DFT results

- TiRu3O8 (Immm), (011) surface, O-terminated, with O and 2 Ru beneath and, on the other side, terminated by 2 O, with TiRu beneath: r2SCAN mean surface excess energy per unit area 1.50 J m-2, mean direction-averaged surface stress (tensile positive) -0.1 N/m
- Pb2(BO3)Br (P321), point defect O_Br: r2SCAN with HSE06 band edges (0/+1) CTL above the VBM 0.94 eV, (0/+1) CTL below the CBM 3.34 eV, (-1/0) CTL above the VBM 1.31 eV, (-1/0) CTL below the CBM 2.98 eV
- PtP2S6 (C2), (001) surface, terminated by 3 S, with P beneath: r2SCAN+rVV10 surface formation energy 0.15 J m-2
- SrV(BO3)2 (P-1), (10-1) surface, ending in O over half a plane of Sr and B: r2SCAN+U sphere-integrated magnetic moment of the topmost vanadium atoms 0.79 μB
- Pb6B10O21 (P-1), point defect N_O, site 2i at 0.26 0.68 0.89: r2SCAN with HSE06 band edges (remark: further charges may be stable) no-phonon line energy for electron trapping by the defect in charge state 0 2.59 eV, Franck-Condon shift d_FC for capture of an electron by a center of charge 0 1.42 eV, mean energy of the phonons coupled to electron capture by a center of charge 0 92 meV, classical CC-diagram barrier to nonradiative electron trapping by a defect of charge 0 0.24 eV, E_em (radiative e⁻ capture, initial charge 0) 1.17 eV, 300 K emission peak width (FWHM) for capture of a CBM electron by the 0 charge state 0.87 eV
- Ba3TaO6 (C2/m), (111) surface, O-terminated, with O, O and Ba beneath: r2SCAN mean in-plane tensile surface stress 0.1 N/m
- B4 ZnO, V_Zn-Ga_Zn pair: HSE06 E_bind (energy cost of separating the pair) for Fermi energy at the valence band edge 0.09 eV, E_bind (energy cost of separating the pair) for Fermi energy at mid-gap 1.06 eV, E_bind (energy cost of separating the pair) for Fermi energy at the conduction band edge 1.06 eV, E_bind (energy cost of separating the pair) for neutral pair from neutral constituents 2.54 eV
- CaNiIn5 (P4/mmm), (100) surface, CaNiIn2-terminated, with 3 In beneath and, on the other side, terminated by 3 In, with CaNiIn2 beneath: r2SCAN mean surface excess energy per unit area 0.74 J m-2, mean direction-averaged surface stress (tensile positive) 1.2 N/m
- MgSn2O5 (Cmcm), Al on Sn's site: r2SCAN with HSE06 band edges no-phonon line energy for electron trapping by the defect in charge state 0 2.17 eV, Franck-Condon shift d_FC for capture of an electron by a center of charge 0 1.49 eV, mean energy of the phonons coupled to electron capture by a center of charge 0 63 meV, Huang–Rhys factor (lower bound) for electron capture in the 0 charge state 23.7, classical CC-diagram barrier to nonradiative electron trapping by a defect of charge 0 0.08 eV
- β-Ga2O3, migration of the Na interstitial, charge state +1: r2SCAN (remark: this method missed its lab check) migration barrier along [0 1 0] 0.38 eV
- Ge7Si25 (P1), (110) surface, GeSi7-terminated, with 8 Si beneath, from the bulk band edges: HSE06 IP 5.13 eV
- cubic CsGeBr3 (Pm-3m), (310) surface, ending in half a plane of Br over CsGeBr, from the bulk band edges: r2SCAN+rVV10 IP 4.30 eV
- PbBiVO5 (C2/m), (110) surface, Bi-terminated, with O beneath: r2SCAN mean in-plane tensile surface stress -0.6 N/m
- B-Ta2O5, point defect Zn_Ta, in the growth that favours it most: r2SCAN with HSE06 band edges (remark: further charges may be stable) energy of defect formation with the Fermi level at the gap centre 2.31 eV
- zinc-blende AlAs, (100) surface, terminated by half a layer of Al, with As beneath: r2SCAN calculated band gap at the surface 1.23 eV
- WS1.256O0.744 (R3m), random alloy: r2SCAN+rVV10 ΔH_f -1.30 eV/atom
- SrNi2Rh3 (P6/mmm), (10-11) surface, SrRh2-terminated, with Ni beneath: r2SCAN WF 3.58 eV
- SrAl4 (I4/mmm), (001) surface, Sr-terminated, with Al beneath: r2SCAN WF 2.23 eV; vs expt.: SrAl4 (body-centred tetragonal, I4/mmm): work function 3.05 eV (film, (001) face, UPS secondary electron cutoff)
- La3Y4S8 (C2/m), (20-1) surface, LaY3S4-terminated, with La2YS4 beneath: r2SCAN WF 2.21 eV
- LaNiSb (P6_3/mmc), (10-12) surface, NiSb-terminated, with 2 La beneath: r2SCAN outward displacement of the outermost Ni atoms relative to the slab centre -1.16 angstrom, outward displacement of the outermost Sb atoms relative to the slab centre -0.04 angstrom
- Ag4CdSi2S7 (Cc), point defect S_Si, site 4a at 0.14 0.19 0.72, in the growth that favours it most: r2SCAN with HSE06 band edges (remark: further charges may be stable) energy of defect formation with the Fermi level at the gap centre 1.19 eV
- Y3IrO6 (R-3), point defect Ir_Y: r2SCAN with HSE06 band edges (-4/-2) CTL above the VBM 2.63 eV, (-4/-2) CTL below the CBM 1.22 eV
- Lu2ZnO4 (C2/m), (100) surface, O-terminated, with O and Lu beneath, from the bulk band edges: HSE06 conduction band minimum below the vacuum level 2.97 eV
- Nb (Im-3m), (110) surface, Nb-terminated, with Nb beneath: r2SCAN surface formation energy 2.21 J m-2; vs expt.: Nb (Im-3m): mean surface energy 2.1 J/m² (high temperature, printed temperature unit doubtful)
- SrY2O4 (Fd-3m), point defect Y_Sr: DD-RSH-CAM (remark: further charges may be stable) (0/+1) CTL above the VBM 6.63 eV, (0/+1) CTL below the CBM 0.21 eV
- Mg4Se3S (Pmn2_1), point defect Cr_Mg, site 2a at 0 0.15 0, in the growth that favours it most: r2SCAN+rVV10 with HSE06 band edges energy of defect formation with the Fermi level at the gap centre 0.94 eV
- Ba2CaUO6 (C2/m), Ba vacancy, in the growth that favours it most: r2SCAN with HSE06 band edges E_form at the VBM (q = +1) 2.91 eV, E_form at the VBM (q = -2) 5.49 eV
- stibioclaudetite (SbAsO3), point defect Sn_Sb: DD-RSH-CAM (0/+1) CTL above the VBM 1.60 eV, (0/+1) CTL below the CBM 3.78 eV, (-1/0) CTL above the VBM 2.30 eV, (-1/0) CTL below the CBM 3.08 eV
- UCo4B (P6/mmm), (0001) surface, UCo2-terminated, with 3 Co beneath and, on the other side, terminated by 3 Co, with UB2 beneath: r2SCAN mean surface excess energy per unit area 2.29 J m-2, mean direction-averaged surface stress (tensile positive) 0.3 N/m
- CaSn2F6 (P-1), interstitial F, in the growth that favours it most: r2SCAN+rVV10 with HSE06 band edges energy of defect formation with the Fermi level at the gap centre 0.78 eV
- Hf7ZrO16 (P-1), point defect Al_Zr: DD-RSH-CAM (0/+1) CTL above the VBM 1.59 eV, (0/+1) CTL below the CBM 5.11 eV, (-1/0) CTL above the VBM 1.83 eV, (-1/0) CTL below the CBM 4.87 eV
- NdBi2O4Br (P4/mmm), Se on Br's site: r2SCAN with HSE06 band edges (remark: further charges may be stable) no-phonon line energy for electron trapping by the defect in charge state 0 1.03 eV, Franck-Condon shift d_FC for capture of an electron by a center of charge 0 0.41 eV, mean energy of the phonons coupled to electron capture by a center of charge 0 36 meV, Huang–Rhys factor (lower bound) for electron capture in the 0 charge state 11.6, classical CC-diagram barrier to nonradiative electron trapping by a defect of charge 0 0.23 eV, E_em (radiative e⁻ capture, initial charge 0) 0.62 eV